Compound  Symmetry  System  Theory  Remark  Calculated bandgap energy [eV]  measured
ordered Mn2Ga0.5Al2.5  C2/m, monoclinic  (100) surface, film thickness 11.8 Å  GGA-PBEsol  -  0.00  -
CuCdGaS3  Cm, monoclinic  -  DFT-LDA  -  0.19  -
Ni3P  Cmcm, orthorhombic  (001) surface, film thickness 9.9 Å  HSE06 hybrid DFT  -  0.00  bulk Ni3P (I-4): band gap = 0 eV (a metal, no gap)
RuIr2NiAl4  P4mm  (110) surface, 6.3 Å film  HSE06 hybrid DFT  -  0.00  -
Cu3Al5  C2/m, monoclinic  (100) surface, film thickness 9.2 Å  r2SCAN meta-GGA  -  0.00  -
Li2Cu6ZrTiTe8  F-43m, cubic  -  MS-B86bl  -  1.25  -
ScInS2  P6_3/mmc, hexagonal  (11-20) surface, film thickness 3.7 Å  HSE06 hybrid DFT  -  3.10  -
PbGe3Te12  I4/mmm, tetragonal  -  r2SCAN meta-GGA  -  0.00  -
SnSSe  P2/m, monoclinic  -  HSE06+D3  -  1.69  SnSSe (alloy, P-3m1): band gap = 1.59 eV (nanostructure, diffuse reflectance)
Sn2PtSe4S2  C2/m, monoclinic  -  ωB97X  -  5.74  -
FeIr2Ni  I-4m2  (100) surface, 5.5 Å film  GGA-PBEsol  -  0.00  -
HfCu2In  -  (110)-cut slab, slab thickness of about 9 Å  HSE06 hybrid DFT  -  0.00  -
Au2C3SeS2  P-1  -  GGA-PBEsol  -  0.00  -
Nb  Cccm  (001) surface, 14.4 Å film  GGA-PBEsol  -  0.00  bulk Nb (phase not stated): band gap = 0 eV (a metal, no gap)
wolframite-type MgMoO4  -  (110) surface, film thickness 3.6 Å  r2SCAN meta-GGA  -  4.03  bulk MgMoO4 (C2/m): band gap = 4.97 eV (single crystal, optical absorption edge)
Nb8Sn  I4/mmm  (110) surface, 13.9 Å film  GGA-PBEsol  -  0.00  -
Hf3ZrSn2S4Se8  Cm  -  HSE06+D3(BJ)  -  1.06  -
AuAgIn2Te4  Fmm2, orthorhombic  -  r2SCAN0  -  1.12  -
TaSn3SSe7  Pm, monoclinic  2D form, 2 ML  optB88-vdW  -  0.00  -
Ca2FeN2  C2/m  (001) surface, 22.5 Å film  HSE06 hybrid DFT  not the ground state  0.78  -
Ag9Cu  C2/m, monoclinic  (100) surface, film thickness 9.9 Å  r2SCAN+D3(BJ)-ATM  -  0.00  -
ZnSe  R3m, rhombohedral  (11-20) surface, film thickness 4.0 Å  HSEsol  -  3.61  bulk ZnSe (F-43m): band gap = 2.8 eV (bulk)
VMo  Pm-3m, cubic  (110) surface, film thickness 10.7 Å  DFT-LDA  -  0.00  -
RuGa2  Fddd  (001) surface, 13.0 Å film  HSEsol  -  0.00  bulk RuGa2 (Fddd): optical gap = 0.85 eV (298 K)
PtS2  Fd-3m  (001) surface, 12.5 Å film  HLE17  -  0.34  bulk PtS2 (P-3m1): band gap = 0.95 eV
Zn3Cd3S2SeTe3  Cm, monoclinic  -  GW (G₀W₀@r2SCAN)  -  1.65  -
Au3Ag7  C2/m  (100) surface, 14.4 Å film  r2SCAN meta-GGA  -  0.00  -
VNiGe  Pnma  (110) surface, 7.7 Å film  HSE06 hybrid DFT  -  0.00  -
LiC6  P6/mmm, hexagonal  (10-10) surface, film thickness 7.5 Å  r2SCAN meta-GGA  -  0.00  bulk LiC6 (P6/mmm): band gap = 0 eV (a metal, no gap)
HfTi3C2N2  P4mm, tetragonal  (110) surface, film thickness 4.4 Å  r2SCAN meta-GGA  -  0.00  -
CsPtF6  R-3m  (11-20) surface, 4.0 Å film  GGA-PBEsol  -  0.00  -
Co4Ni2Al9  R3, rhombohedral  -  r2SCAN meta-GGA  -  0.00  -